First-principles data

ordered W₀.₅Mo₀.₅S₂, nanosheet, under an in-plane biaxial strain of -2%
functional: PET-OMat-S (machine-learned potential)
remark: without LO-TO splitting
highest Γ-point phonon frequency: 456 1/cm

AgSbSSe (R3m)
functional: LDA
remark: without LO-TO splitting
highest Γ-point phonon frequency: 347 1/cm

SnS₂, nanosheet, under an in-plane biaxial strain of +3%
functional: TPSS
remark: without LO-TO splitting
highest Γ-point phonon frequency: 336 1/cm

HfSiTe, sheet, +2% biaxial strain in its plane
functional: SevenNet-0 (machine-learned potential)
remark: without LO-TO splitting
highest Γ-point phonon frequency: 278 1/cm

GaAl₂AsSb₂ (Imm2), under 3 GPa pressure
functional: PBEsol
remark: without LO-TO splitting
highest Γ-point phonon frequency: 369 1/cm

rocksalt SiC (Fm3̄m), under uniaxial strain of +1.2% in the [111] direction
functional: GFN1-xTB (tight binding)
remark: without LO-TO splitting
highest Γ-point phonon frequency: 287 1/cm
experiment: unstrained SiC (3-layer polytype, F-43m): highest zone-centre phonon = 795 cm⁻¹ (Raman)

W₂MoSi₆ (C222)
functional: PBEsol
remark: without LO-TO splitting
highest Γ-point phonon frequency: 421 1/cm

SnTiO₄ (F4̄3m)
functional: PBEsol
remark: without LO-TO splitting
highest Γ-point phonon frequency: 964 1/cm

InAlPAs (Pmm2), uniaxial [001] strain of +1%, laterally clamped
functional: PBEsol
remark: without LO-TO splitting
highest Γ-point phonon frequency: 392 1/cm

AsI₃ (P6₃)
functional: rev-vdW-DF2
remark: without LO-TO splitting
highest Γ-point phonon frequency: 193 1/cm
experiment: AsI3 (R-3): highest zone-centre phonon = 216 cm⁻¹ (solid-state vibrational spectra)

w-AlN
functional: PBEsol
remark: without LO-TO splitting
highest Γ-point phonon frequency: 704 1/cm
experiment: AlN (F-43m): highest zone-centre phonon = 646 cm⁻¹ (film, infrared spectroscopic ellipsometry)

SrMgSe2 (R-3m), -0.75% biaxial strain in the (0001) plane
functional: PBEsol
remark: without LO-TO splitting
highest Γ-point phonon frequency: 256 1/cm

Zn₆Te₅S (P31m)
functional: Stillinger-Weber (force field)
remark: without LO-TO splitting
highest Γ-point phonon frequency: 413 1/cm

Ca₆As₂Cl₃Br₃ (P4mm)
functional: PET-OMAD-S (machine-learned potential)
remark: without LO-TO splitting
highest Γ-point phonon frequency: 242 1/cm

ordered Sn₀.₂₅Si₀.₇₅ (R3m)
functional: GFN1-xTB (tight binding)
remark: without LO-TO splitting
highest Γ-point phonon frequency: 458 1/cm

tetragonal perovskite BaTiO₃, +1.5% (100) biaxial strain
functional: rigid-ion Morse (force field)
remark: doubtful; without LO-TO splitting
highest Γ-point phonon frequency: 644 1/cm
experiment: unstrained BaTiO3 (P4mm): highest zone-centre phonon = 515 cm⁻¹ (single crystal, Raman)

Pd7Cu3 (C2)
functional: PET-OMat-S (machine-learned potential)
remark: without LO-TO splitting
highest Γ-point phonon frequency: 225 1/cm

ordered Mg₀.₅Zn₀.₅O (R3̄m), -1% (0001) biaxial strain
functional: PBE
remark: without LO-TO splitting
highest Γ-point phonon frequency: 531 1/cm

wurtzite AlP (P63mc)
functional: PBE
remark: without LO-TO splitting
highest Γ-point phonon frequency: 431 1/cm

FeZnO₂ (P6̄m2)
functional: MACE-MPA-0 (machine-learned potential)
remark: not the ground state; without LO-TO splitting
highest Γ-point phonon frequency: 375 1/cm

Ta₂MoGa (Fm3̄m), at the lattice parameters of Ta₂MoHg
functional: PBEsol
remark: without LO-TO splitting
highest Γ-point phonon frequency: 184 1/cm

GaSe (P6₃/mmc), at the lattice parameters of GaTe
functional: PBE+D3(BJ)
remark: without LO-TO splitting
highest Γ-point phonon frequency: 265 1/cm
experiment: unstrained GaSe (epsilon (2H) layered polytype, P-6m2): highest zone-centre phonon = 307.1 cm⁻¹ (294 K, Raman scattering)

YHg (Pm3̄m), +2% (001) biaxial strain
functional: PET-OMat-S (machine-learned potential)
remark: without LO-TO splitting
highest Γ-point phonon frequency: 86 1/cm

ScAu2 (I4/mmm)
functional: PET-OMat-S (machine-learned potential)
remark: without LO-TO splitting
highest Γ-point phonon frequency: 207 1/cm

ordered Hg₀.₅Zn₀.₅Se (R3̄m)
functional: PBEsol
remark: without LO-TO splitting
highest Γ-point phonon frequency: 152 1/cm

Mo3TaS8 (P-6m2)
functional: GFN1-xTB (tight binding)
remark: doubtful: it relaxed to a cell whose proportions differ from the given one's by over 8%; without LO-TO splitting
highest Γ-point phonon frequency: 407 1/cm

LiBiO2 (P4mm), +3% biaxial strain in the (100) plane
functional: PBE+D3(BJ)
remark: without LO-TO splitting
highest Γ-point phonon frequency: 527 1/cm

Ta₃SbO₁₀ (Pmm2)
functional: PET-OMat-S (machine-learned potential)
remark: without LO-TO splitting
highest Γ-point phonon frequency: 852 1/cm

CaHfH₆ (C2/m)
functional: PET-MAD-S 1.6 (machine-learned potential)
remark: without LO-TO splitting
highest Γ-point phonon frequency: 1383 1/cm

RhCu (Pm3̄m)
functional: PBEsol
remark: without LO-TO splitting
highest Γ-point phonon frequency: 247 1/cm

Sr₂SbPO₆ (Fm3̄m)
functional: MACE-MPA-0 (machine-learned potential)
remark: without LO-TO splitting
highest Γ-point phonon frequency: 746 1/cm

InAlAsSb (P3m1), -0.75% (101̄0) biaxial strain
functional: PBEsol
remark: without LO-TO splitting
highest Γ-point phonon frequency: 341 1/cm